{"compound": "Co4P4Se3S", "space_group": "R3", "system": "+3% biaxial strain in the (11-20) plane", "method": "TM", "calculated band gap [eV]": 0.73}
{"compound": "Li2BaAsP", "space_group": "I4mm, no. 107", "method": "r2SCAN", "mean electron effective mass [electron masses]": 0.41}
{"compound": "Co3Al3Si", "space_group": "R-3m, no. 166", "method": "HISS", "net magnetic moment [μB per atom]": 0.23}
{"compound": "Ba2TlNbO6", "space_group": "I4/m", "method": "PBEsol", "volume [Å³ per atom]": 14.8}
{"compound": "InSb (indium monoantimonide)", "space_group": "P4_2/mnm, no. 136", "expt.": "InSb (zincblende, F-43m): band gap 0.17 eV (300 K)", "method": "r2SCANh", "calculated band gap [eV]": 0.48}
{"compound": "CuNi2AuIn2", "space_group": "Cmmm, no. 65", "system": "on the lattice of PdNi2AuIn2", "method": "TPSS", "density of states within about 0.2 eV of the Fermi level [states/eV per atom]": 0.591}
{"compound": "Mn3Fe3PtCo", "space_group": "P4mm, no. 99", "system": "+1.5% biaxial strain in the (001) plane, other dimensions held", "method": "PBEsol", "remark": "doubtful", "calculated band gap [eV]": 0.00}
{"compound": "Zr4Rh4SbAs3", "space_group": "P-43m, no. 215", "method": "PBEsol", "mean electron effective mass [electron masses]": 0.32}
{"compound": "SrNb2O6 (strontium metaniobate)", "space_group": "P-31m, no. 162", "system": "-2.4% biaxial strain in the (0001) plane, other dimensions held", "expt.": "unstrained SrNb2O6 (P21/c): band gap 4.18 eV (powder, UV-vis diffuse reflectance absorption edge)", "method": "PBEsol", "calculated band gap [eV]": 3.80}
{"compound": "high-pressure cubic palladium difluoride", "expt.": "formation enthalpy -495 kJ/mol (cubic (fluorite-type))", "method": "LAK", "remark": "doubtful: it includes the strain energy of another functional's geometry", "formation energy [eV per atom]": -1.51}
{"compound": "U4B3C5", "space_group": "Pmm2, no. 25", "system": "+1.2% uniaxial strain along [100]", "method": "PET-MAD-S 1.6 (machine-learned potential)", "volume [Å³ per atom]": 11.4}
{"compound": "GeH3Cl (monochlorogermane)", "space_group": "Cmc2_1, no. 36", "system": "at 4 GPa", "method": "r2SCAN+D3(BJ)", "calculated band gap [eV]": 5.02}
{"compound": "C4H8CuN2O4", "space_group": "P2_1/c, no. 14", "method": "MN15", "calculated band gap [eV]": 5.49}
{"compound": "CsRbNaAs", "space_group": "P6_3mc, no. 186", "system": "at 1 GPa", "method": "HSE06", "remark": "doubtful: two programs disagree under PBEsol", "hole mass (harmonic mean over directions) [m_e]": 1.028}
{"compound": "Ca2MgRhO6", "space_group": "R-3, no. 148", "system": "-3.6% biaxial strain in the (0001) plane, other dimensions held", "method": "HSE06", "remark": "not the ground state", "net magnetic moment [μB per atom]": 0.30}
{"compound": "Al2TiO5 (dialuminium titanium pentaoxide)", "space_group": "Pnnm, no. 58", "system": "+3% biaxial strain in the (010) plane", "method": "PBEsol", "mean in-plane stress, positive in tension [GPa]": 7.501}